GGA-PBEsol predicts that Ga₅InAs₆ in P3m1 (uniaxially strained by -1% along [0001]) (remark: without LO-TO splitting) has a maximum zone-center phonon frequency (no LO-TO splitting) of 272 1/cm.

PET-OMat-S (machine-learned potential) gives ZrWSi4 in F222 (remark: without LO-TO splitting) a maximum zone-center phonon frequency (no LO-TO splitting) of 430 1/cm.

PET-OMat-S+D3(BJ) (machine-learned potential) gives ScSbSe₂Te in R3m (remark: without LO-TO splitting) a maximum zone-center phonon frequency (no LO-TO splitting) of 256 1/cm.

SevenNet-0 (machine-learned potential) gives L12 Ni₃Pt in Pm-3m (remark: without LO-TO splitting) a maximum zone-center phonon frequency (no LO-TO splitting) of 231 1/cm.

MACE-MPA-0 (machine-learned potential) predicts that MgAs₂O₆ in P4₂/mnm (remark: without LO-TO splitting) has a maximum zone-center phonon frequency (no LO-TO splitting) of 793 1/cm.

GGA-PBE predicts that nickel disilicide in Fm-3m (uniaxially strained by -3% along [001]) (remark: without LO-TO splitting) has a maximum zone-center phonon frequency (no LO-TO splitting) of 348 1/cm.

PET-OMat-S (machine-learned potential) predicts that VNb₃C₂ in P3m1 (remark: without LO-TO splitting) has a maximum zone-center phonon frequency (no LO-TO splitting) of 623 1/cm.

PET-OMat-S+D3(BJ) (machine-learned potential) predicts that CoVSi in F-43m (uniaxially strained by +2% along [001]) (remark: without LO-TO splitting) has a maximum zone-center phonon frequency (no LO-TO splitting) of 376 1/cm.

PET-OMat-S (machine-learned potential) gives ordered AlP₀.₂As₀.₄Sb₀.₄ in R3m (remark: without LO-TO splitting) a maximum zone-center phonon frequency (no LO-TO splitting) of 419 1/cm.

rev-vdW-DF2 gives AgMg in Pm-3m (remark: without LO-TO splitting) a maximum zone-center phonon frequency (no LO-TO splitting) of 203 1/cm.

CHGNet 0.3.0+D3(BJ) (machine-learned potential) gives indium fluoride in Pm-3m (remark: without LO-TO splitting) a maximum zone-center phonon frequency (no LO-TO splitting) of 476 1/cm.

rigid-ion Morse (force field) predicts that ordered Sn₀.₅Ge₀.₂₅Si₀.₂₅O₂ in P2/m (remark: without LO-TO splitting) has a maximum zone-center phonon frequency (no LO-TO splitting) of 928 1/cm.

optB88-vdW predicts that TiSi in Cmmm (remark: without LO-TO splitting) has a maximum zone-center phonon frequency (no LO-TO splitting) of 349 1/cm.

GGA-PBE predicts that Ba₃AsBi in P6₃/mmc (remark: without LO-TO splitting) has a maximum zone-center phonon frequency (no LO-TO splitting) of 196 1/cm.

When BaF2 (fluorite, Fm-3m) is measured, the highest zone-centre phonon is 240.9 cm⁻¹ (single crystal, 300 K, Raman spectroscopy). PET-OMAD-S (machine-learned potential) gives orthorhombic barium fluoride in Pnma (remark: without LO-TO splitting) a maximum zone-center phonon frequency (no LO-TO splitting) of 326 1/cm.

SevenNet-0 (machine-learned potential) predicts that LiInTi2O6 in R3 (remark: without LO-TO splitting) has a maximum zone-center phonon frequency (no LO-TO splitting) of 680 1/cm.